First-principles data

HfNH in F-43m
functional: r²SCAN
V/N: 10.1 Å^3/atom

K2BaGeO4 in I-4
functional: r²SCAN
V/N: 19.9 Å^3/atom

Rb2KZn2F7 in I4/mmm
functional: r²SCAN
V/N: 15.2 Å^3/atom

Pd6S in P-31c
functional: r²SCAN
V/N: 15.3 Å^3/atom

Ni2PtS4 in Imma
functional: r²SCAN
V/N: 16.2 Å^3/atom

Li2BeGeSe4 in I-4
functional: r²SCAN
V/N: 21.6 Å^3/atom

Ti4Ni2N in Fd-3m
functional: r²SCAN
V/N: 12.7 Å^3/atom

Ba2InSi in Amm2
functional: r²SCAN
V/N: 36.8 Å^3/atom

Zr2IrPt in Amm2
functional: r²SCAN
V/N: 18.8 Å^3/atom

Sr3Ag7Al2 in R-3m
functional: r²SCAN
V/N: 22.3 Å^3/atom

ScCo6Ge4Si2 in P6/mmm
functional: r²SCAN
V/N: 12.4 Å^3/atom

Rb3OsO5 in Cmcm
functional: r²SCAN
V/N: 19.0 Å^3/atom

CaCoTa2N4 in Cmcm
functional: r²SCAN
V/N: 11.1 Å^3/atom

Gd(NO3)3 in P21/c
functional: r2SCAN+rVV10
V/N: 12.5 Å^3/atom

CuAsTe in C2/m
functional: r²SCAN
V/N: 24.4 Å^3/atom

TiCuIn2 in P4/mmm
functional: r²SCAN
V/N: 17.8 Å^3/atom

Hf4Bi3Te in Pmmn
functional: r2SCAN+rVV10
V/N: 25.7 Å^3/atom

SrSnWO6 in P-31c
functional: r²SCAN
V/N: 14.5 Å^3/atom

FeAs3O9 in Cc
functional: r2SCAN+U
V/N: 13.8 Å^3/atom

Ca3Ga2Si3O12 garnet
functional: r²SCAN
V/N: 10.8 Å^3/atom
lab value: volume = 10.85 Å³/atom (diffraction)

C15H12BF4N3O in P-1
functional: r2SCAN+rVV10
V/N: 9.1 Å^3/atom

Sr2Cu4AlSi3 in P-4m2
functional: r²SCAN
V/N: 17.5 Å^3/atom

Ca2Zn4AlSi3 in P-4m2
functional: r²SCAN
V/N: 18.0 Å^3/atom

Ca2Ni2Ga3 in C2/m
functional: r²SCAN
V/N: 18.2 Å^3/atom